Calculated properties

[r2SCAN] RbTaF6 (rubidium tantalum fluoride) in R-3: density ρ = 4.87 g/cm^3, formation energy with respect to competing phases = -58 meV atom⁻¹, cohesive energy = 5.27 eV per atom
[the Bethe-Salpeter equation (on r²SCAN's bands)] KSrCeNbO6 in F-43m: total oscillator strength of the lowest bright exciton = 1.89 per nm³, singlet–triplet energy gap ΔE_ST = 2.9 meV, lowest bright exciton oscillator strength for optimally polarised light = 1.9 per nm³, lowest singlet exciton binding energy from the Bethe–Salpeter equation = 0.846 eV, energy separation from S_1 to the first bright excitonic state = 318 meV
[an optimally tuned hybrid (PBE-based, with a spin-orbit correction)] Li3BeTeCl3 in R3m: offset of the lowest direct gap above the band gap, calculated with the optimally tuned hybrid = 0.05 eV
[r²SCAN, of the electrons alone, at long wavelengths] KIBrCl in C2/m: birefringence δ = 0.897, RI = 1.929
[r2SCAN] ScCoAl4Si in P4/mmm: electron-phonon resistivity at 300 K = 12.0 uOhm cm
[r²SCAN+rVV10] Y4CdCl12 in C2/m: average volume per atom = 25.0 Å3/atom
[r²SCAN+U] MnSnO3 (manganese tin oxide) in R3c: magnetization M = 0.00 μ_B/atom
[r2SCAN] Nb2N3 in C2/c: density ρ = 6.36 g/cm^3, cohesive energy = 6.49 eV per atom, DOS at E_F = 0.303 per eV per atom
[r2SCAN] scheelite-type YVO4 in I41/a: electron effective mass for density of states calculations = 4.91 m_e, electron effective mass in the lightest direction = 2.69 m_e, maximum directional electron effective mass = 20.64 m_e, energy separation to the next conduction band at the CBM = 0.29 eV, density of states effective mass of holes m_dh = 5.89 m_e, hole effective mass in the lightest direction = 2.27 m_e
[r2SCAN] Ti-Pt compound TiPt8 in I4/mmm: average volume per atom = 15.2 Å3/atom; vs observed: volume 14.96 Å³/atom (diffraction)
[r2SCAN] ThPt2Si2 (thorium platinum silicide) in I4/mmm: density ρ = 12.53 g/cm^3, formation energy with respect to competing phases = 112 meV atom⁻¹, cohesive energy = 6.41 eV per atom, DOS at E_F = 0.44 per eV per atom
[r²SCAN+U] Sr2CoMoO6 in P-1: density ρ = 5.71 g/cm^3, formation energy with respect to competing phases = -26 meV atom⁻¹
[HSE06] Li8ThO6 (lithium thorium oxide) in R-3: theoretical band-gap energy = 6.04 eV
[PBEsol with the coupling to phonons] Y-Cu-Sn compound YCuSn in P63mc: linear specific heat coefficient = 1.06 mJ/(mol K²)
[optB86b-vdW] Rb2CuCl4 (rubidium copper chloride) in Cmce: density ρ = 3.23 g/cm^3, formation energy with respect to competing phases = 11 meV atom⁻¹
[r2SCAN] Na2ZrS3 (sodium zirconium sulfide) in C2/m: formation energy per atom = -1.72 eV per atom